Computed values

crystal  symmetry  case  theory  remark  theoretical bandgap [eV]  experiment
Na2CoGaO4  P-3m1  -  DFT-PBEsol  -  0.78  -
cubic KNaO  F$\bar{4}$3m  at 20 GPa  HSE06@PBE  -  4.27  -
zinc-blende gallium(III) phosphide  F$\bar{4}$3m  +2.4% biaxial strain in the (001) plane  GW (G0W0 from PBE)  -  1.69  unstrained GaP (F-43m): band gap = 2.26 eV (approximate)
rhombohedral ordered In$_{0.5}$Ga$_{0.5}$N  R3m  +2.25% biaxial strain in the (0001) plane, other dimensions held  DFT-PBEsol  doubtful: the gap is so narrow that the bands may be crossed or inverted  0.09  In0.5Ga0.5N (alloy, wurtzite, P63mc): band gap = 1.75 eV (film, 295 K, optical absorption)
Ga5PAs4  R3m  -  HSE03  -  1.40  Ga5PAs4 (alloy, F-43m): band gap = 1.62 eV (300 K)
Ge4SSe3  Pm  at 6 GPa  GW (G0W0 from PBE)  -  0.30  GeS0.25Se0.75 (alloy, Pnma): band gap = 1.27 eV (nanostructure, diffuse reflectance)
orthorhombic antimony sulfide  Pnma  -  r2SCAN+D3(BJ)  -  1.49  band gap = 1.72 eV (stibnite)
monoclinic ordered RuGe$_{0.5}$Si$_{0.5}$  P2$_{1}$  -  DFT-PBEsol  -  0.15  RuGe0.5Si0.5 (alloy, P213): band gap = 0.2 eV (electrical transport)
orthorhombic ZrNbTi$_{2}$Si$_{4}$  Pmmm  at 2.5 GPa  DFT-PBE  -  0.00  -
Sr2NiCoO6  P4/mmm  -3.6% biaxial strain in the (100) plane, other dimensions held  DFT-PBEsol  -  0.00  -
orthorhombic ordered W$_{0.5}$Mo$_{0.5}$N  Imm2  +1.6% biaxial strain in the (010) plane, other dimensions held  DFT-PBEsol  -  0.00  -
orthorhombic InAlPAs  Pmm2  -  GW (G0W0 from LDA)  -  1.22  -